Simulation summary

GGA-PBE run on Ni2GeSi (Pmm2) finished: cell parameter a = 3.199 angstrom, cell parameter along the b axis = 3.274 angstrom, cell parameter along the c axis = 4.801 angstrom, crystallographic density Dx = 7.203 g/cm³, average nearest-neighbor distance = 2.367 angstrom
GGA-PBE run on WCoGe (P-62m), no spin finished: cell parameter a = 6.116 angstrom, cell parameter along the c axis = 3.769 angstrom, crystallographic density Dx = 12.87 g/cm³, average nearest-neighbor distance = 2.423 angstrom
r²SCAN run on glaserite-type K3NaSe2O8, uniaxial strain ∥ [1-100]: +1.5% finished: cell parameter a = 5.899 angstrom, cell parameter along the c axis = 7.466 angstrom, crystallographic density Dx = 3.177 g/cm³, average nearest-neighbor distance = 1.914 angstrom, smallest first-neighbour distance of sodium = 2.350 angstrom, maximum first-shell bond length around sodium = 2.391 angstrom; vs measured: unstrained K3NaSe2O8 (P-3m1): a = 5.906, c = 7.552 Å (diffraction)
GGA-PBEsol run on TiMoN2 (P-6m2), +2% biaxial strain in the (0001) plane finished: cell parameter a = 2.897 angstrom, cell parameter along the c axis = 5.486 angstrom, crystallographic density Dx = 7.159 g/cm³, average nearest-neighbor distance = 2.156 angstrom, smallest first-neighbour distance of molybdenum = 2.148 angstrom, maximum first-shell bond length around molybdenum = 2.148 angstrom
rev-vdW-DF2 run on FeS (P4/nmm, tetragonal) finished: cell parameter a = 3.572 angstrom, cell parameter along the c axis = 4.967 angstrom, crystallographic density Dx = 4.607 g/cm³, average nearest-neighbor distance = 2.165 angstrom; vs measured: a = 3.675, c = 5.03 Å (mackinawite), density = 4.3 g/cm³ (mackinawite, natural mineral, minor Ni, calculated from X-ray cell)
GGA-PBE run on ZrAgZnC2 (I-4m2, tetragonal), 1.5 GPa finished: cell parameter a = 4.037 angstrom, cell parameter along the c axis = 11.56 angstrom, crystallographic density Dx = 5.084 g/cm³, average nearest-neighbor distance = 2.117 angstrom, smallest first-neighbour distance of zinc = 2.176 angstrom, maximum first-shell bond length around zinc = 2.176 angstrom
GGA-PBEsol run on CdHgSSe (R3m, rhombohedral) finished: cell parameter a = 4.237 angstrom, cell parameter along the c axis = 20.72 angstrom, crystallographic density Dx = 6.556 g/cm³, average nearest-neighbor distance = 2.561 angstrom
GGA-PBE run on ZrMo3Fe3Si6 (Cmm2, orthorhombic), 5 GPa (remark: not the ground state) finished: cell parameter a = 5.061 angstrom, cell parameter along the b axis = 8.947 angstrom, cell parameter along the c axis = 8.065 angstrom, crystallographic density Dx = 6.503 g/cm³, average nearest-neighbor distance = 2.490 angstrom, smallest first-neighbour distance of iron = 2.443 angstrom
GGA-PBE run on BaMnS3 (P63/mmc, hexagonal), ↑↓↑↓ spin stacking of (0001) planes finished: cell parameter a = 6.732 angstrom, cell parameter along the c axis = 5.721 angstrom, crystallographic density Dx = 4.267 g/cm³, average nearest-neighbor distance = 2.547 angstrom
GGA-PBE run on Co2GeSi (P21, monoclinic), uniaxial strain ∥ [001]: -1% finished: cell parameter a = 6.414 angstrom, cell parameter along the b axis = 4.544 angstrom, cell parameter along the c axis = 6.369 angstrom, crystallographic density Dx = 7.823 g/cm³, average nearest-neighbor distance = 2.332 angstrom, smallest first-neighbour distance of cobalt = 2.286 angstrom
GGA-PBEsol run on MgSc2V2Cd (Cmmm, orthorhombic), ε_biax = +0.8% in the (001) plane finished: cell parameter a = 3.821 angstrom, cell parameter along the b axis = 14.11 angstrom, cell parameter along the c axis = 4.173 angstrom, crystallographic density Dx = 4.850 g/cm³, average nearest-neighbor distance = 2.742 angstrom, smallest first-neighbour distance of vanadium = 2.554 angstrom
rVV10 run on NbSn2S6 (P-3m1, trigonal), 4 GPa finished: cell parameter a = 3.583 angstrom, cell parameter along the c axis = 16.65 angstrom, crystallographic density Dx = 4.689 g/cm³, average nearest-neighbor distance = 2.556 angstrom, smallest first-neighbour distance of niobium = 2.529 angstrom, maximum first-shell bond length around niobium = 2.529 angstrom
GGA-PBEsol run on InAlAs2 (P3m1, trigonal), uniaxial strain ∥ [0001]: +3.6% finished: cell parameter a = 4.119 angstrom, cell parameter along the c axis = 28.32 angstrom, crystallographic density Dx = 4.657 g/cm³, average nearest-neighbor distance = 2.539 angstrom, smallest first-neighbour distance of aluminum = 2.505 angstrom, maximum first-shell bond length around aluminum = 2.523 angstrom
r²SCAN run on PdAuPb4 (I422, tetragonal), ε_biax = -2.4% in the (001) plane finished: cell parameter a = 6.967 angstrom, cell parameter along the c axis = 6.092 angstrom, crystallographic density Dx = 12.71 g/cm³, average nearest-neighbor distance = 3.020 angstrom, smallest first-neighbour distance of palladium = 3.020 angstrom, maximum first-shell bond length around palladium = 3.046 angstrom
GGA-PBE run on In3GaP4 (R3m, rhombohedral), uniaxial strain ∥ [0001]: -1% finished: cell parameter a = 4.145 angstrom, cell parameter along the c axis = 40.18 angstrom, crystallographic density Dx = 4.484 g/cm³, average nearest-neighbor distance = 2.498 angstrom, smallest first-neighbour distance of gallium = 2.372 angstrom, maximum first-shell bond length around gallium = 2.492 angstrom
GGA-PBE run on Er3SmFe8As8 (P4/mmm) finished: cell parameter a = 3.970 angstrom, cell parameter along the c axis = 20.07 angstrom
GGA-PBE run on LiCoF4 (P21/c, monoclinic), ferromagnetic finished: cell parameter a = 5.505 angstrom, cell parameter along the b axis = 4.776 angstrom, cell parameter along the c axis = 5.617 angstrom, crystallographic density Dx = 3.503 g/cm³, average nearest-neighbor distance = 1.924 angstrom, angle between the a and c axes of the conventional cell = 114.4 deg; vs measured: LiCoF4 (P21/c): a = 5.447, c = 5.54 Å (Guinier X-ray powder diffraction, on the paper's own axes)
GGA-PBEsol run on InNbC2 (P63mc, hexagonal) finished: cell parameter a = 3.535 angstrom, cell parameter along the c axis = 11.27 angstrom, crystallographic density Dx = 6.311 g/cm³, average nearest-neighbor distance = 2.050 angstrom
GGA-PBE run on Nb6Mn16Ge7 (Fm-3m, cubic) finished: cell parameter a = 11.59 angstrom
GGA-PBEsol run on BaSrTi2O6 (R3m, rhombohedral) finished: cell parameter a = 5.573 angstrom, cell parameter along the c axis = 13.68 angstrom, crystallographic density Dx = 5.642 g/cm³, average nearest-neighbor distance = 2.066 angstrom
r²SCAN run on SnGeN2 (I-42d), at 16 GPa finished: cell parameter a = 5.499 angstrom, cell parameter along the c axis = 6.760 angstrom, crystallographic density Dx = 7.128 g/cm³, average nearest-neighbor distance = 1.995 angstrom, smallest first-neighbour distance of germanium = 1.835 angstrom, maximum first-shell bond length around germanium = 1.835 angstrom
PBE+U run on EuNi5P3 (Cmcm) finished: cell parameter a = 3.603 angstrom, cell parameter along the b axis = 11.72 angstrom, cell parameter along the c axis = 11.52 angstrom; vs measured: a = 3.599, b = 11.737, c = 11.523 Å (single crystal, single-crystal X-ray diffraction, on the paper's own axes)
GGA-PBEsol run on In4Ga2As3Sb3 (Amm2, orthorhombic), 3 GPa finished: cell parameter a = 16.03 angstrom, cell parameter along the b axis = 5.535 angstrom, cell parameter along the c axis = 6.129 angstrom, crystallographic density Dx = 7.262 g/cm³, average nearest-neighbor distance = 2.724 angstrom, smallest first-neighbour distance of antimony = 2.689 angstrom
GGA-PBEsol run on SnWO5 (Pm), -1% biaxial strain in the (001) plane finished: cell parameter a = 3.757 angstrom, cell parameter along the b axis = 3.740 angstrom, cell parameter along the c axis = 6.727 angstrom, crystallographic density Dx = 6.768 g/cm³, average nearest-neighbor distance = 1.893 angstrom, smallest first-neighbour distance of oxygen = 1.798 angstrom
GGA-PBE run on Ga2Al3As5 (I-4m2, tetragonal) finished: cell parameter a = 4.063 angstrom, cell parameter along the c axis = 28.63 angstrom, crystallographic density Dx = 4.181 g/cm³, average nearest-neighbor distance = 2.483 angstrom, smallest first-neighbour distance of gallium = 2.491 angstrom, maximum first-shell bond length around gallium = 2.491 angstrom
PBE+D3(BJ) run on ZrPtSe4 (P2/m, monoclinic), uniaxial strain ∥ [100]: +3% finished: cell parameter a = 6.065 angstrom, cell parameter along the b axis = 3.741 angstrom, cell parameter along the c axis = 6.001 angstrom, crystallographic density Dx = 7.354 g/cm³, average nearest-neighbor distance = 2.585 angstrom, smallest first-neighbour distance of zirconium = 2.670 angstrom
r²SCAN run on Rb2CsScF6 (I4/m, tetragonal) finished: cell parameter a = 6.497 angstrom, cell parameter along the c axis = 9.703 angstrom, crystallographic density Dx = 3.753 g/cm³, average nearest-neighbor distance = 2.273 angstrom, smallest first-neighbour distance of rubidium = 2.860 angstrom, maximum first-shell bond length around rubidium = 2.860 angstrom
DFT-LDA run on Zr2N2S (P63/mmc, hexagonal), uniaxial strain ∥ [1-100]: -1.5% finished: cell parameter a = 3.538 angstrom, cell parameter along the c axis = 12.66 angstrom, crystallographic density Dx = 5.804 g/cm³, average nearest-neighbor distance = 2.225 angstrom, smallest first-neighbour distance of zirconium = 2.094 angstrom, maximum first-shell bond length around zirconium = 2.168 angstrom; vs measured: unstrained Zr2N2S (P63/mmc): a = 3.602, c = 12.817 Å (powder, diffraction)
GGA-PBEsol run on CrN (I4/mmm, tetragonal), 10 GPa finished: cell parameter a = 2.851 angstrom, cell parameter along the c axis = 4.014 angstrom, crystallographic density Dx = 6.721 g/cm³, average nearest-neighbor distance = 2.007 angstrom, smallest first-neighbour distance of nitrogen = 2.007 angstrom, maximum first-shell bond length around nitrogen = 2.016 angstrom; vs measured: CrN (NaCl type, Fm-3m) at ambient pressure: density = 6.1 g/cm³ (X-ray density, X-ray powder diffraction)
GGA-PBEsol run on LaScHf2O7 (C2, monoclinic), uniaxial strain ∥ [010]: -0.8% finished: cell parameter a = 6.917 angstrom, cell parameter along the b axis = 9.073 angstrom, cell parameter along the c axis = 5.447 angstrom, crystallographic density Dx = 6.392 g/cm³, average nearest-neighbor distance = 2.006 angstrom, smallest first-neighbour distance of oxygen = 1.951 angstrom
GGA-PBEsol run on ZnSiN2 (P3m1, trigonal), uniaxial strain ∥ [0001]: +0.5% finished: cell parameter a = 3.041 angstrom, cell parameter along the c axis = 5.236 angstrom, crystallographic density Dx = 4.811 g/cm³, average nearest-neighbor distance = 1.782 angstrom, smallest first-neighbour distance of silicon = 1.656 angstrom, maximum first-shell bond length around silicon = 1.656 angstrom
PBE+D3(BJ) run on BiSb3SeTe5 (Cm, monoclinic) finished: cell parameter a = 15.23 angstrom, cell parameter along the b axis = 4.219 angstrom, cell parameter along the c axis = 9.473 angstrom, crystallographic density Dx = 7.062 g/cm³, average nearest-neighbor distance = 2.879 angstrom, angle between the a and c axes of the conventional cell = 93.94 deg